Simulation summary

Compound	Symmetry	Case	Theory	Remark	Result	experiment
mercury telluride HgTe	#216	-	BLYP	-	shear modulus (isotropic average) 11.7 GPa; polycrystalline Young's modulus E 30.6 GPa; effective isotropic Poisson ratio 0.306; C11 35.3 GPa; C12 21.8 GPa; C13 21.8 GPa	shear modulus 14.7 GPa, Young's modulus 39.4 GPa (290 K, Hill average from single-crystal stiffnesses), Poisson's ratio 0.344 (isotropic average of measured elastic constants), C11 53.6 GPa (cubic), C12 36.76 GPa (single crystal, 290 K, ultrasonic)
Ti₃SiC₂	#194	-	revPBE+D3	-	cell length a 3.017 Å; cell parameter along the c axis 17.431 Å	a = 3.058, c = 17.623 Å (diffraction)
InPS4	I-4	on the r2SCAN structure	PBE0	-	theoretical E_gap 4.20 eV	band gap 3.44 eV
CdI2-type MgI₂	-	-	r2SCAN+rVV10	-	cell length a 4.154 Å; cell parameter along the c axis 6.881 Å	a = 4.14, c = 6.9 Å (CdI2 type)
chalcopyrite AgInTe₂	-	-	BLYP	-	mean atomic volume 37.7 Å³/atom	volume 33.02 Å³/atom (diffraction)
LaOs₂ intermetallic	#194	-	optB86b-vdW	-	cell length a 5.347 Å; cell parameter along the c axis 9.224 Å	a = 5.419, c = 9.083 Å (MgZn2 type (C14))
BaHgSe2	Pmc21	-	BEEF-vdW	-	mean atomic volume 33.3 Å³/atom	volume 30.76 Å³/atom (153 K, diffraction)
olivine LiFePO₄	-	-	DFT-PBEsol	-	mean atomic volume 10.2 Å³/atom	volume 10.41 Å³/atom (diffraction)
pyrope garnet Mg₃Al₂Si₃O₁₂	-	-	revTPSS	-	formation energy from the elements -2.92 eV atom⁻¹	formation enthalpy -6286.5 kJ/mol, or -3.2578 eV/atom (pyrope, 298 K)
MoPt2-type VPt₂	-	-	rev-vdW-DF2	-	spin magnetic moment μ_S on the vanadium atom 0.00 μ_B	-
rock-salt MgS	-	-	DFT-PBE	of the electrons alone, at long wavelengths	refractive index n 2.33; double refraction 0.000	refractive index 2.272 (halite type, at 589 nm)
zinc indium sulfide Zn₃In₂S₆	#156	-	BEEF-vdW	-	mean atomic volume 22.6 Å³/atom	volume 22.29 Å³/atom (diffraction)